Simulation summary

When a random alloy of PdₓRh₁₋ₓSi (x = 0.5) (Pnma) is calculated with r2SCAN, the volume is 14.2 Å³ per atom. As measured, Co5Y (P6/mmm) has a volume of 14.02 Å³/atom (diffraction). We ran r2SCAN on CaCu5-type Co₅Y and found that its volume is 13.8 Å³ per atom. We ran r2SCAN on a random alloy of (NbₓBi₁₋ₓ)₂O₅ (x = 0.625) (C2/c) and found that its volume is 12.6 Å³ per atom. We ran r²SCAN+rVV10 on ordered Sb₂Se₁.₅S₁.₅ (P2₁/m) and found that its volume is 26.4 Å³ per atom. In experiments on NbNiP2 (Pnma), the volume is 13.78 Å³/atom (diffraction). We ran r2SCAN on NbNiP₂ (Pnma) and found that its volume is 13.7 Å³ per atom. When a random alloy of Al0.892Ga0.108P (F-43m) is calculated with r2SCAN, the volume is 20.5 Å³ per atom. When BrILa (Cmcm) is calculated with r²SCAN+rVV10, the volume is 33.5 Å³ per atom. Measurements on MoO3 (Pnma) find a volume of 12.69 Å³/atom (diffraction). We ran r²SCAN+rVV10 on epsilon-MoO₃ and found that its volume is 12.3 Å³ per atom. We ran r²SCAN+rVV10 on Mg3Hg2Se5 (I-4m2) and found that its volume is 27.2 Å³ per atom. We ran r2SCAN on a random alloy of PdₓPt₁₋ₓSi (x = 0.25) (Pnma) and found that its volume is 15.0 Å³ per atom. We ran r2SCAN on a random alloy of Pd₁₋ₓRhₓ (x = 0.508) (Fm3̄m) and found that its volume is 14.4 Å³ per atom. When B4C3Ni4Y3 (I4/mmm) is measured, the volume is 11.59 Å³/atom (diffraction). When B₄C₃Ni₄Y₃ (I4/mmm) is calculated with r2SCAN, the volume is 11.5 Å³ per atom. When a random alloy of LaNi0.5Fe0.5O3 (R-3c) is calculated with r²SCAN+U (remark: The cell didn't keep the structure that is given, since the atoms of one kind of site moved 0.15 Å together, so its values are those of a distorted form; One of its two starts of the spins gave no result, and may have been far lower, so its energies are only upper limits), the volume is 11.8 Å³ per atom. We ran r²SCAN+rVV10 on GeS₄Sr₂ (P2₁/m) and found that its volume is 24.8 Å³ per atom. When AgF₈GeH₂ (P1̄) is calculated with r²SCAN+rVV10, the volume is 11.5 Å³ per atom. When HPaSe₂ (R3m) is calculated with r²SCAN+rVV10, the volume is 21.6 Å³ per atom. When C₇H₇N₂O₈Pr (P1̄) is calculated with r²SCAN+rVV10, the volume is 10.1 Å³ per atom. When a random alloy of Ir₁₋ₓCuₓ (x = 0.508) (Fm3̄m) is calculated with r2SCAN, the volume is 13.1 Å³ per atom. Experiment gives CuEuO2 (R-3m) a volume of 16.23 Å³/atom (diffraction). We ran r2SCAN on CuEuO₂ (R3̄m) and found that its volume is 16.4 Å³ per atom. When InCrBr6 (C2) is calculated with r²SCAN+U+rVV10, the volume is 28.9 Å³ per atom. We ran r²SCAN+rVV10 on NaH2Cl (Cmcm) and found that its volume is 15.6 Å³ per atom. When NiO₅Ti₂ (Cmcm) is calculated with r²SCAN+U, the volume is 11.3 Å³ per atom. When a random alloy of Cu1.917Ag1.083AsS4 (Pmn21) is calculated with r2SCAN, the volume is 19.6 Å³ per atom. When a random alloy of HgₓMg₁₋ₓS (x = 0.636) (F4̄3m) is calculated with r²SCAN+rVV10, the volume is 24.4 Å³ per atom. We ran r2SCAN on a random alloy of Cu₃AsS₂Se₂ (I4̄2m) and found that its volume is 19.7 Å³ per atom. We ran r2SCAN on a random alloy of C₁₋ₓSnₓ (x = 0.067) (Fd3̄m) (remark: Its mixing energy is beyond any such alloy's, so the calculation probably failed) and found that its volume is 6.8 Å³ per atom. We ran r2SCAN on CuGa₃P₂Se₂ (P4̄m2) and found that its volume is 21.0 Å³ per atom. Measurements on CuFSSr (P4/nmm) find a volume of 16.94 Å³/atom (diffraction). We ran r2SCAN on CuFSSr (P4/nmm) and found that its volume is 16.8 Å³ per atom. We ran r²SCAN+U on a random alloy of MgₓMn₁₋ₓV₂O₄ (x = 0.25) (I4₁/a) and found that its volume is 11.0 Å³ per atom. When a random alloy of NiₓMg₁₋ₓPdF₆ (x = 0.5) (R3̄) is calculated with r²SCAN+U, the volume is 11.8 Å³ per atom. When a random alloy of GdGaₓSc₁₋ₓO₃ (x = 0.25) (Pnma) is calculated with r2SCAN, the volume is 12.2 Å³ per atom. We ran r²SCAN+rVV10 on Ag₂Br₅Pd (Cmcm) and found that its volume is 27.2 Å³ per atom.